Calculated properties

- tetragonal strontium hafnate, +1.5% uniaxial strain along [110]: r²SCAN0 calculated minimum direct band gap 6.753 eV [lab value: SrHfO3 (Pnma): band gap 6.1 eV (film, spectroscopic ellipsometry)]
- PbGeSi4N8 (Pm): WC (remark: doubtful) reciprocal of the direction-averaged inverse hole effective mass 1.834 mₑ
- Ti6P2O (C2/m): r2SCAN length of lattice vector a 9.835 Å, cell parameter along the b axis 3.282 Å, length of lattice vector c 7.687 Å, crystallographic density Dx 4.889 g/cm³, mean nearest-neighbour (NN) spacing 2.270 Å, conventional unit-cell parameter β 91.23 deg
- Ta4CoNi (F222): EAM (force field) cell volume per atom 15.6 Å³ per atom
- AuIn2 (Pnma), -3% biaxial strain in the (001) plane: PET-MAD-S 1.6 (machine-learned potential) strain energy 9.252 meV per atom, average in-plane stress (tensile positive) -2.327 GPa
- W3MoO12 (Pmm2), +1% biaxial strain in the (010) plane, other dimensions held: PBEsol (remark: doubtful) conduction-band effective mass 0.23 mₑ
- Re2IrNi3Ga2 (P-4m2), on the lattice of Mn2IrNi3Ga2: PBEsol+DMFT highest long-lived on-site d-electron moment in the paramagnetic (PM) phase 0.097 Bohr magnetons, maximum short-time (τ = 0) d-shell moment 1.024 Bohr magnetons, quasiparticle mass renormalization 1.111
- Sc5PdGe4 (P4/mmm): HISS calculated bandgap 0.00 eV
- ScAg5As (P4/mmm): r²SCAN+rVV10 electronic DOS in a window of about ±0.2 eV centered on the Fermi energy 0.510 states/eV per atom
- calcium squarate (I41/amd): CHGNet 0.3.0 (machine-learned potential) cell volume per atom 13.8 Å³ per atom
- 3C-silicon carbide (F-43m), +2% biaxial strain in the (111) plane, other dimensions held: AM05 calculated bandgap 1.15 eV [lab value: unstrained SiC (3C, F-43m): band gap 2.3 eV (indirect)]
- PdPt4 (C2/m), at 12 GPa: LDA (VWN) electronic DOS in a window of about ±0.2 eV centered on the Fermi energy 1.778 states/eV per atom
- TiHf2VO8 (C222), on the lattice of TiHf2NbO8: r2SCAN electron spin polarization in an energy window around EF 98.90 %, maximum atom-resolved spin moment 0.907 Bohr magnetons
- Bi4Se7S (Cm), -2.4% uniaxial strain along [010]: r²SCAN+D3(BJ) cell volume per atom 27.1 Å³ per atom
- Ge2N2O (Cmc21): HSE06+BSE 589 nm refractive index with excitonic contributions included 2.084 [lab value: Ge2N2O (phase not stated): refractive index 1.8 (film, GeO2 layer nitrided by long ammonia anneal)]
- NdBiSbO4Br (I4/mmm): PBEsol magnetization M 0.37 μ_B/atom
- Cu5Si (Amm2): r2SCAN electronic DOS in a window of about ±0.2 eV centered on the Fermi energy 0.250 states/eV per atom
- FeSCl7 (P1): r²SCAN+D3(BJ) heat of formation -0.72 eV atom⁻¹
- In2PSb (P-4m2), at 1.5 GPa: r2SCAN (remark: doubtful) electronic DOS in a window of about ±0.2 eV centered on the Fermi energy 0.364 states/eV per atom
- Co4PdCu (Cm): PBEsol mean bond length between the Cu site and its 12 nearest neighbours 2.518 Å
- tantalum(IV) sulfide (Fmm2), on the lattice of CrS2: vdW-DF-cx electronic DOS in a window of about ±0.2 eV centered on the Fermi energy 0.847 states/eV per atom, mean Fermi speed 2.551 10⁵ m/s
- PuIr3B2 (P6/mmm): HSE06 cell volume per atom 13.3 Å³ per atom
- UWN4 (P4/mmm), +1% biaxial strain in the (001) plane: revTPSS electronic DOS in a window of about ±0.2 eV centered on the Fermi energy 0.430 states/eV per atom
- LuCu2O4 (I41/a): r2SCAN electronic DOS in a window of about ±0.4 eV centered on the Fermi energy 0.245 states/eV per atom, electron spin polarization in an energy window around EF 88.49 %, maximum atom-resolved spin moment 0.321 Bohr magnetons